First-principles data

- NiTa2 (Fm-3m, #225): PBEsol volume 17.0 Å³ per atom [experimental value: NiTa2 (I4/mcm): volume = 15.69 Å³/atom (diffraction)]
- Pb5SSe2Te2 (R3m, #160), -1.2% equibiaxial strain in (0001): PET-OMat-S (machine-learned potential) volume 31.1 Å³ per atom
- PdNi3Sn2Si2 (Pm, #6), -1.5% equibiaxial strain in (001): PBEsol volume 14.9 Å³ per atom
- HfTiO4 (I-4m2, #119), -0.8% equibiaxial strain in (001): PBE volume 12.7 Å³ per atom
- HfCd2 (P63/mmc, #194), -1% equibiaxial strain in (0001): PBE volume 20.9 Å³ per atom
- HfPb5C3Ge3 (P3m1, #156), P = 2 GPa: PET-OMAD-S (machine-learned potential) volume 21.6 Å³ per atom
- HfSn2GeO8 (Cmm2, #35): SevenNet-0 (machine-learned potential) volume 11.9 Å³ per atom
- K3W2OBr10 (I4/mmm): PBE volume 32.6 Å³ per atom
- AsGaSe2Te (R3m, #160): LDA volume 22.5 Å³ per atom
- Rh2Ni7Cu19 (P4mm, #99): PBE volume 11.8 Å³ per atom
- HfTa2C3 (C2/m, #12), uniaxial strain ∥ [010]: +1.5%: PET-OMat-S (machine-learned potential) volume 11.7 Å³ per atom
- HgPbSTe (P4/mmm, #123), P = 1.5 GPa: PBE volume 27.8 Å³ per atom